DFT results

Q: What does PBEsol give for wurtzite GaP (P6₃mc) (+4.5% biaxial strain in the (11-20) plane)?
A: The lattice constant a is 3.943 angstrom, the cell length c is 6.600 angstrom, the calculated density is 3.891 g/cm³, the avg. NN distance rNN is 2.382 angstrom, the d_min(Ga–first shell) is 2.382 angstrom and the longest center-to-vertex distance in the Ga coordination polyhedron is 2.450 angstrom.
Experiment gives GaP (P63mc) a = 3.842, c = 6.335 Å (nanostructure, synchrotron X-ray diffraction). Experiment gives unstrained GaP (F-43m) a density of 4.14 g/cm³.

Q: What does PBE give for L10 NiPt (P4/mmm)?
A: The near-Fermi-level density of states (DOS, window half-width ≈ 0.2 eV) is 1.442 states/eV per atom, the spin polarization near the Fermi level is -58.07 % and the largest local spin magnetic moment μ_spin is 0.791 μ_B.
Experimentally, Ni0.5Pt0.5 (alloy, Fm-3m) has an ordered moment of 0.28 μB (for Ni, magnetic diffuse neutron scattering).

Q: What does LDA give for MgBi2TiO6 (R3) (+1.6% biaxial strain in the (0001) plane, other dimensions held)?
A: The strain energy is 6.226 meV per atom and the average in-plane normal stress (+ tensile, − compressive) is 5.487 GPa.

Q: What does optB88-vdW give for CdI2-type MgI₂ (P3̄m1)?
A: The calculated VBM–CBM gap is 3.4 eV.

Task: estimate the PBE result for Ta2AsP (Imm2) (+4.5% uniaxial strain along [010], other dimensions held).
Answer: avg. NN distance rNN 2.592 angstrom, d_min(As–first shell) 2.656 angstrom and longest center-to-vertex distance in the As coordination polyhedron 2.671 angstrom

Q: What does HSE06 give for a 2D form of WTeSe?
A: The conduction band minimum below the vacuum level is 3.2 eV.

Task: estimate the PBEsol result for cubic Zr₄C₃N (Pm3̄m) (on the lattice of Ti4C3N).
Answer: avg. NN distance rNN 2.134 angstrom and average of the 6 shortest interatomic distances from the Zr site 2.134 angstrom

Q: What does LDA (VWN) give for cubic PdCuNiSn (F4̄3m)?
A: The near-Fermi-level density of states (DOS, window half-width ≈ 0.2 eV) is 0.490 states/eV per atom and the average band velocity magnitude at EF is 7.159 10⁵ m/s.

Q: What does r2SCAN give for cubic Cs (Im3̄m)?
A: The near-Fermi-level density of states (DOS, window half-width ≈ 0.2 eV) is 1.167 states/eV per atom and the average band velocity magnitude at EF is 6.182 10⁵ m/s.

Task: estimate the PBE+D3(BJ) result for hexagonal Al₂SeS (P6̄m2).
Answer: calculated density 2.984 g/cm³, avg. NN distance rNN 2.382 angstrom, lattice constant a 3.637 angstrom, cell length c 16.03 angstrom and average of the 4 shortest interatomic distances from the Al site 2.428 angstrom

Q: What does SevenNet-l3i5 (machine-learned potential) give for tetragonal NaCuF₂ (P4/mmm)?
A: The elastic tensor component C44 is 18.24 GPa, the Hill-averaged Poisson ratio is 0.396, the longitudinal sound speed in the polycrystalline material is 4.372 km/s, the polycrystalline transverse sound velocity is 1.815 km/s and the Debye temperature ΘD from the average sound velocity is 266.3 K.

Q: What does PBE give for monoclinic AgAl₃ (C2/m) (started as C2/m)?
A: The calculated density is 4.668 g/cm³, the avg. NN distance rNN is 2.841 angstrom, the lattice constant a is 18.86 angstrom, the b-axis length is 2.882 angstrom, the cell length c is 4.959 angstrom and the lattice angle β of the conventional cell is 94.77 deg.

Q: What does PBE give for tetragonal Dy₅Ni₂Bi (I4/mcm)?
A: The lattice constant a is 7.693 angstrom and the cell length c is 13.50 angstrom.

Task: estimate the PBE result for hexagonal Sc₂GaAlO₆ (P6̄m2) (+1.5% biaxial strain in the (10-10) plane).
Answer: calculated VBM–CBM gap 3.1 eV

Q: What does PBE+D3(BJ) give for trigonal Sn₂Pt₃S₂Se₈ (P3̄m1)?
A: The V/N is 21 Å3/atom.

Task: estimate the PET-MAD-S 1.6 (machine-learned potential) result for Sc2TaAsN4 (P-6m2).
Answer: lowest optical phonon frequency at Γ (imaginary shown as negative) -115.4 cm⁻¹

Q: What does GFN1-xTB (tight binding) give for trigonal ZrSe₂ (P3̄m1) (-1.5% uniaxial strain along [11-20]) (remark: doubtful: it relaxed to a cell whose proportions differ from the given one's by over 8%)?
A: The calculated VBM–CBM gap is 0.0 eV.
Experiment gives unstrained ZrSe2 (P-3m1) a band gap of 1.18 eV.

Q: What does MACE-MPA-0 (machine-learned potential) give for cubic Fe₂HgCd (Fm3̄m) (remark: not the ground state)?
A: The V/N is 17 Å3/atom.

Q: What does LDA give for cubic CdSe (F4̄3m)?
A: The elastic tensor component C44 is 24.09 GPa.

Task: estimate the CHGNet 0.3.0 (machine-learned potential) result for CdZn2O3 (Cm) (+1.5% uniaxial strain along [100]).
Answer: V/N 14 Å3/atom

Task: estimate the PBEsol result for ScIn2AlN4 (Pmm2) (remark: doubtful: it includes the strain energy of another functional's geometry).
Answer: energy per atom referenced to the Pmmm atomic arrangement -36.64 meV per atom

Q: What does r2SCAN give for MnNiP (P-62m)?
A: The near-Fermi-level density of states (DOS, window half-width ≈ 0.2 eV) is 0.587 states/eV per atom, the spin polarization near the Fermi level is -24.55 % and the largest local spin magnetic moment μ_spin is 3.272 μ_B.

Q: What does SevenNet-l3i5 (machine-learned potential) give for tetragonal Ga₄P₃As (P4̄m2) (remark: without LO-TO splitting)?
A: The highest phonon wavenumber at q = 0 (without LO–TO splitting) is 333 cm⁻¹.

Task: estimate the PBEsol result for B1 ScN (on the lattice of HfN).
Answer: near-Fermi-level density of states (DOS, window half-width ≈ 0.2 eV) 0.029 states/eV per atom, GH 161.3 GPa, Young's modulus E in the Hill approximation 382.8 GPa, elastic tensor component C11 405.8 GPa, elastic tensor component C12 102.7 GPa and elastic tensor component C44 168.1 GPa